Computed values

Task: estimate the PBE result for Pb2HfSnO6 (space group P4/mmm, #123) (pressure: 16 GPa).
Answer: computed Eg 2.5 eV

Q: What does PBE give for PdCuSn8 (space group C222, #21) (under uniaxial strain of +1.2% in the [100] direction)?
A: The computed Eg is 0.0 eV.

Q: What does vdW-DF give for cubic SrTiO3 (space group Pm-3m) (+2% uniaxial strain along [001], other dimensions held)?
A: The computed Eg is 1.7 eV.
When unstrained SrTiO3 (cubic perovskite, Pm-3m) is measured, the band gap is 3.2 eV.

Task: estimate the TPSS result for Hf3Zr3CN5 (space group Cm, #8).
Answer: computed Eg 0.0 eV

Task: estimate the PBEsol result for HfSnO4 (space group Cmmm, #65) ((001) biaxial strain, ε = +1%).
Answer: computed Eg 2.2 eV

Q: What does HSE03 give for ZrTiSn2S8 (space group C2/m, #12) ((001) biaxial strain, ε = -3.6%)?
A: The computed Eg is 0.7 eV.

Q: What does LAK give for Cs4LiAgV2O8 (space group Cm, #8)?
A: The computed Eg is 3.5 eV.

Task: estimate the HSE06@PBE result for ordered GeSe0.5Te0.5 (space group P2_1/m, #11) (shear strain of +3.6% between the [010] and [100] directions).
Answer: computed Eg 0.5 eV

Task: estimate the HSE06 result for Ge2Si (space group P-3m1, #164).
Answer: computed Eg 1.1 eV

Task: estimate the r2SCAN result for AuAlCl2Br2 (space group Cm).
Answer: computed Eg 1.8 eV

Q: What does r2SCAN give for LuAgSSe (space group I4_1md, #109)?
A: The computed Eg is 1.3 eV.

Q: What does r2SCAN give for Ti4MoCN4 (space group Imm2)?
A: The computed Eg is 0.0 eV.

Q: What does HSE06@PBE give for zinc silicon nitride (space group R3m, #160)?
A: The computed Eg is 2.2 eV.

Q: What does PBE0 give for 2H-tungsten diselenide (+3% axial strain along [11-20] at fixed cross-section)?
A: The computed Eg is 2.0 eV.
When unstrained WSe2 (P63/mmc) is measured, the band gap is 1.2 eV (indirect).

Q: What does PBE give for Zr2NiP (space group P21/m)?
A: The computed Eg is 0.0 eV.

Q: What does AM05 give for SrSnN2 (space group P4/nmm, #129)?
A: The computed Eg is 0.4 eV.

Q: What does PBE give for Ba2PbHf3O9 (space group P4/mmm, #123)?
A: The computed Eg is 3.3 eV.

Q: What does revPBE give for Al3P2As (space group Imm2, #44) (under uniaxial strain of -2.25% in the [001] direction)?
A: The computed Eg is 1.4 eV.

Q: What does LDA give for Ruddlesden-Popper Sr2ZrO4 (space group I4/mmm, #139) ((001) biaxial strain, ε = -3%)?
A: The computed Eg is 3.5 eV.

Q: What does HSE06@PBE give for WMoSe2Te2 (space group P-6m2, #187) (remark: doubtful: the step to a band edge, which was taken from another method's bands, may not hold here)?
A: The computed Eg is 1.2 eV.

Task: estimate the HSE06@PBE result for cubic perovskite PZO.
Answer: computed Eg 3.5 eV

Task: estimate the LDA result for an ultrathin sheet of ZrSSe.
Answer: computed Eg 0.5 eV

Task: estimate the HSE06 result for InAlAsSb (space group Pmm2, #25) (under uniaxial strain of +2.4% in the [001] direction).
Answer: computed Eg 0.6 eV

Task: estimate the PBEsol0 result for h-ScN (space group P63/mmc) (-3% uniaxial strain along [0001], other dimensions held).
Answer: computed Eg 2.0 eV
Experiment gives unstrained ScN (rock salt, Fm-3m) a band gap of 1.2 eV (ARPES).